rhombohedral Ag₃CuSe₂ (space group R32, No. 155), -0.5% biaxial strain in the (11-20) plane by LDA → computed band gap 0.00 eV
tetragonal Fe₂PtMnNi₄ (space group P4/mmm, No. 123) by PBEsol → lowest optical phonon at the zone centre (negative if imaginary) 128.1 cm⁻¹
Cs2YScSe4 (space group P-3m1), +1.2% biaxial strain in the (11-20) plane by HSE06 → lattice constant a 4.176 Å, lattice constant c 16.75 Å, density 4.744 g/cm³, mean distance to the nearest neighbour 3.018 Å, shortest distance from Sc to its first shell of neighbours 2.783 Å, longest distance from Sc to its first shell of neighbours 2.810 Å
hexagonal Ni₂Mo₃O₈ (space group P6₃mc, No. 186) by r2SCAN (remark: doubtful: a label or description may not fit the structure that was computed) → lattice constant a 5.755 Å, lattice constant c 10.12 Å, density 6.101 g/cm³, mean distance to the nearest neighbour 1.955 Å, shortest distance from Mo to its first shell of neighbours 1.999 Å, longest distance from Mo to its first shell of neighbours 2.068 Å; vs observed: a = 5.747, c = 9.863 Å (15 K, neutron powder diffraction)
CsCrP2S7 (space group C2) by LDA → largest spin moment on one atom 2.909 μB
tetragonal MgSn₂Zn₃O₆ (space group P4mm, No. 99) by HSE06+D3(BJ) → onset of strong absorption (10 per μm) 3.785 eV, reflectance at 589 nm 13.24 %, refractive index at 589 nm 2.144, extinction coefficient at 589 nm 0.000, refractive index at 193 nm 2.081, extinction coefficient at 193 nm 0.809
orthorhombic Sc₄W₃S (space group Cmmm, No. 65) by HISS → density of states within about 0.2 eV of the Fermi level 0.380 states/eV per atom
SnHgSe2, sheet by HSE06@PBE → computed band gap 0.93 eV